Simulation summary

trigonal Zr2Ni4GaSb [P-3m1, #164] by r2SCAN+rVV10 -> theoretical E_g 0.00 eV
In3Ga4Sb3As4 [R3m], -2% biaxial strain in the (10-10) plane by HSE06 -> theoretical E_g 0.00 eV
TiHf2S5Se [Cm] by rev-vdW-DF2 -> theoretical E_g 0.33 eV
Co3Al2Se6 [R3], spins parallel by r²SCAN -> theoretical E_g 0.30 eV
brannerite-type ZnV2O6 [C2/m], -1% uniaxial strain along [001] by HSE12 -> theoretical E_g 4.04 eV [observed: unstrained ZnV2O6 (C2/m): band gap = 2.09 eV (powder, diffuse reflectance)]
Li2RaGeSe4 [I-42m] by DD-r2SCANH -> theoretical E_g 2.94 eV
orthorhombic CH4Sb2Te [P21212, #18], P = 0.5 GPa by HSE06+D3 -> theoretical E_g 1.03 eV
cubic SrCu3Si4O12 [Im-3, #204] by B3PW91 -> theoretical E_g 4.02 eV
hexagonal europic fluoride [P63/m, #176] by PBEsol -> theoretical E_g 0.00 eV
rhombohedral MgBe4SSe4 [R3m, #160], +1% (10-10) biaxial strain by GW (G₀W₀@r2SCAN) -> theoretical E_g 3.36 eV
orthorhombic AlIn2N3 [Cmc21, #36] by HSEsol -> theoretical E_g 2.04 eV
rhombohedral Y6NbSe12 [R-3, #148] by WC -> theoretical E_g 0.00 eV
Ti2O [P42/mnm], on the lattice of Zr2O by HSE06 -> theoretical E_g 0.00 eV
orthorhombic MgCdHg2Se4 [Amm2, #38] by HSE06 -> theoretical E_g 1.04 eV
orthorhombic YScGaN3 [Imm2, #44] by HSE06 -> theoretical E_g 2.04 eV
Ca3ZnO [Pm-3m], +1% biaxial strain in the (110) plane by HISS -> theoretical E_g 0.00 eV
tetragonal Ba2CoLiN [P4/mmm, #123], at the lattice parameters of Ba2CoAgN by HSE06 -> theoretical E_g 0.00 eV
Ruddlesden-Popper dibarium stannate, P = 3 GPa by mBJ -> theoretical E_g 4.28 eV
trigonal HfTi2Te6 [P-31c, #163] by HSE06+D3(BJ) -> theoretical E_g 0.00 eV
Pt3In [I4/mmm] by HSE12s -> theoretical E_g 0.00 eV [observed: Pt3In (Cu3Au type, Pm-3m): band gap = 0 eV (a metal, no gap)]
tetragonal MoMnAs [P4/nmm, #129] by HISS -> theoretical E_g 0.00 eV
rhombohedral GeTiSe3 [R-3, #148], P = 1.5 GPa by HSE06+D3(BJ) (remark: doubtful: a missing or small moment may come from starting with too little spin, or none) -> theoretical E_g 0.00 eV
monoclinic Ca4Sn2S3O5 [Pm, #6] by HSE06 -> theoretical E_g 1.91 eV
rhombohedral BaPdMnGa [R3m, #160] by PBEsol -> theoretical E_g 0.00 eV